Computed values

formula & space group & case & method & remark & result & measured \\
\hline
orthorhombic CaTiO3 & Pnma & - & DFT-r2SCAN & - & density 4.06 g/cm³; energy above competing phases -32 meV/atom; cohesive energy 6.50 eV/atom & density 4 g/cm³ \\
Sc$_{2}$SnTe & Cmcm & - & r2SCAN+rVV10 & - & computed band gap 0.00 eV & - \\
Sr2Pd3 & Cmce & - & DFT-r2SCAN & - & shear modulus 25 GPa; Young's modulus 66 GPa & - \\
Ag$_{8}$CaZn$_{4}$ & I4/mmm & - & DFT-r2SCAN & - & net moment 0.00 μB/atom & - \\
C$_{4}$NbU$_{3}$ & Pm-3m & - & optB86b-vdW & - & energy of formation -0.33 eV/atom & - \\
Hf$_{7}$Pd$_{16}$Sn$_{8}$Y & Fm-3m & - & DFT-r2SCAN & - & net moment 0.00 μB/atom & - \\
Y3GaO6 & Cmc21 & - & DFT-r2SCAN & - & density 5.42 g/cm³; energy above competing phases 1 meV/atom; cohesive energy 6.67 eV/atom & - \\
CdZn4O5 & Cmc21 & - & DFT-r2SCAN & - & net moment 0.00 μB/atom & - \\
CdBe15Se8S8 & Fmm2 & - & r2SCANh & - & computed band gap with spin-orbit coupling 3.36 eV; density 3.62 g/cm³; energy above competing phases 48 meV/atom & - \\
Bi$_{4}$O$_{7}$ & C222$_{1}$ & ISPIN = 1 & DFT-r2SCAN & - & volume 15.5 Å³/atom & Bi4O7 (P-1): volume 15.47 Å³/atom (diffraction) \\
IrTiZr & I4mm & - & DFT-r2SCAN & - & density 10.60 g/cm³; energy above competing phases 167 meV/atom; cohesive energy 6.50 eV/atom; states at Fermi level 0.46 per eV per atom & - \\
CdIn2SiN4 & I-42m & start: r²SCAN & G0W0@r2SCAN & - & least direct gap by G0W0 from r2SCAN 2.03 eV; excess of the least direct gap over the band gap by G0W0 from r2SCAN 0.46 eV & - \\
C$_{2}$NbTa$_{2}$ & C2/c & neutral C-site vacancy (VC) & r2SCAN with the RPA's correction & - & energy of a vacancy of the most electronegative element with the RPA's correction 2.35 eV & - \\
SbAsSe3 & Pnma & (102) surface & DFT-r2SCAN & - & surface energy 0.11 J/m2 & - \\
Cs2CuAuBr6 & I4/mmm & - & r2SCAN+rVV10 & - & net moment 0.00 μB/atom & - \\
NdO$_{12}$V$_{4}$Zn$_{3}$ & Im-3 & - & DFT-r2SCAN & - & energy of formation -2.46 eV/atom & - \\
CuPdZr & I4mm & - & DFT-r2SCAN & - & shear modulus 54 GPa; Young's modulus 145 GPa & - \\
InS$_{3}$Si & R-3 & - & r2SCAN+rVV10 & - & volume 21.7 Å³/atom & - \\
Cu$_{11}$LiNb$_{4}$Te$_{16}$ & I-42m & - & HSEsol & - & computed band gap 1.53 eV & - \\
Br$_{32}$Ga$_{8}$Ge$_{3}$Pd & C2/m & - & HSE06+D3 & - & density 4.20 g/cm³; energy above competing phases 44 meV/atom & - \\
HfCu & P4/nmm & (001) surface & RPBE & on (001), next to Cu and Hf & energy of O2's fragments side by side in RPBE -6.57 eV & - \\
F$_{3}$TlZn & Pm-3m & - & DFT-HSE06 & - & volume 14.4 Å³/atom & - \\
CoSb$_{2}$Sc$_{6}$ & P-62m & - & r2SCAN+rVV10 & - & net moment 0.37 μB/atom & - \\
MnO$_{3}$Zn & R-3 & - & r2SCAN+U+rVV10 & - & volume 9.7 Å³/atom & - \\
Cu7AuGa8O16 & C2/m & - & r2SCANh & - & energy of formation -1.52 eV/atom & - \\
Cl$_{6}$Cs$_{4}$Mg & R-3c & - & a search for hops corrected in HSE06 (with a learned potential, which alone relaxed some or all structures) & - & migration barrier for Cl by vacancies along the easiest path, by HSE06 0.314 eV & - \\
β-W & - & Sc as a dilute alloying solute & DFT-r2SCAN & - & heat of solution of Sc on W's site 0.85 eV; heat of solution of Sc on W's site at saturation 0.85 eV; change of volume by one atom of Sc on W's site 2.6 Å³ & - \\
B$_{4}$BiO$_{12}$Sc$_{3}$ & R32 & - & r2SCAN+rVV10 & - & density 4.41 g/cm³; energy above competing phases 5 meV/atom; cohesive energy 6.70 eV/atom & - \\
HfMo$_{2}$O$_{8}$ & P-31c & - & r2SCAN+D4 & - & volume 15.6 Å³/atom & - \\
ZnBeGe2N4 & I-4 & - & r2SCAN+rVV10 & - & density 5.63 g/cm³; energy above competing phases 37 meV/atom; cohesive energy 4.68 eV/atom & - \\
trigonal Na$_{4}$O$_{12}$Ti$_{5}$ & - & - & DFT-HSE06 & - & computed least direct gap 4.26 eV & - \\
2H-CdI$_{2}$ & P-3m1 & - & r2SCAN+rVV10 & - & density 5.65 g/cm³; energy above competing phases -80 meV/atom; cohesive energy 2.12 eV/atom & density 5.67 g/cm³ (α (C6)), cohesive energy 126 kcal/mol (CdI2 type) \\